{"compound": "CuAg3", "space_group": "Pmmn", "method": "PBEsol", "K0 [GPa]": 126}
{"compound": "CoIr3", "space_group": "Pm-3m", "method": "PBEsol", "K0 [GPa]": 361}
{"compound": "Bi2MgO6", "space_group": "P-42_1m", "method": "r2SCAN", "K0 [GPa]": 131}
{"compound": "Pd3Au", "space_group": "Cmmm", "method": "PET-OMat-S (machine-learned potential)", "K0 [GPa]": 158}
{"compound": "BiSc2SbO6", "space_group": "R3", "method": "r2SCAN", "K0 [GPa]": 42}
{"compound": "NiSe2", "space_group": "P63mc", "method": "r²SCAN+D3(BJ)", "K0 [GPa]": 60}
{"compound": "ZnAgPtPd", "space_group": "I4/mmm", "method": "PET-OMAD-S (machine-learned potential)", "K0 [GPa]": 162}
{"compound": "Ni3Pu", "space_group": "Pm-3m", "method": "r2SCAN", "remark": "doubtful", "K0 [GPa]": 137}
{"compound": "Li2TlCsBr4", "space_group": "I-42m", "method": "SOGGA", "K0 [GPa]": 15}
{"compound": "SnMg2K4Si", "space_group": "Amm2", "method": "PET-OMat-S (machine-learned potential)", "K0 [GPa]": 14}
{"compound": "RhNaS2", "space_group": "R3m", "method": "BEEF-vdW", "K0 [GPa]": 69}
{"compound": "BiMgNaI6", "space_group": "P312", "method": "SevenNet-l3i5+D3(BJ) (machine-learned potential)", "K0 [GPa]": 20}
{"compound": "MgYAsO", "space_group": "P4/nmm", "method": "r2SCAN", "K0 [GPa]": 76}
{"compound": "Pd2Ir7La3", "space_group": "R-3m", "method": "PBEsol", "K0 [GPa]": 202}
{"compound": "Co2Si", "space_group": "Fm-3m", "method": "MACE-MPA-0 (machine-learned potential)", "K0 [GPa]": 193}
{"compound": "Pt2CrW", "space_group": "Cmmm", "method": "PBEsol", "remark": "not the ground state", "K0 [GPa]": 276}
{"compound": "Mn2Fe4SiGe", "space_group": "P4/mmm", "method": "PBEsol", "K0 [GPa]": 253}
{"compound": "Co5Cr2Ta", "space_group": "Cmmm", "method": "PBEsol", "K0 [GPa]": 269}
{"compound": "Al6PAs5", "space_group": "R3", "method": "GFN1-xTB (tight binding)", "K0 [GPa]": 67}
{"compound": "CdV5C2", "space_group": "Immm", "method": "PBEsol", "K0 [GPa]": 214}
{"compound": "Ca3SrO4", "space_group": "Pm-3m", "method": "WC", "K0 [GPa]": 109}
{"compound": "CuSr", "space_group": "P6_3/mmc", "method": "vdW-DF-cx", "K0 [GPa]": 32}
{"compound": "RuMnP", "space_group": "P-62m", "method": "SevenNet-l3i5 (machine-learned potential)", "remark": "not the ground state", "K0 [GPa]": 173, "experimental value": "bulk modulus = 158 GPa (hexagonal Fe2P-type, powder, 300 K, high-pressure synchrotron XRD)"}
{"compound": "SnHf3", "space_group": "Pm-3n", "method": "r2SCAN", "K0 [GPa]": 118}